{"compound": "ScInSi2O7", "space_group": "Imma", "method": "LAK", "calculated minimum vertical band gap [eV]": 4.262}
{"compound": "GaO₄P", "space_group": "P6₂22", "method": "LAK", "calculated minimum vertical band gap [eV]": 5.139, "observed": "GaO4P (P3121): band gap = 7.1 eV"}
{"compound": "Zn3V2O8", "space_group": "R-3m", "system": "-2% biaxial strain in the (0001) plane", "method": "DFT-HSE06", "calculated minimum vertical band gap [eV]": 4.587, "strain energy Es [meV/atom]": 6.113, "average in-plane stress (tensile positive) [GPa]": -4.516, "observed": "unstrained Zn3V2O8 (Cmce): band gap = 2.96 eV (powder, UV-vis absorption edge with integrating sphere)"}
{"compound": "C₆H₁₁NO₅", "space_group": "P1", "system": "P = 1 GPa", "method": "rVV10", "calculated minimum vertical band gap [eV]": 4.717}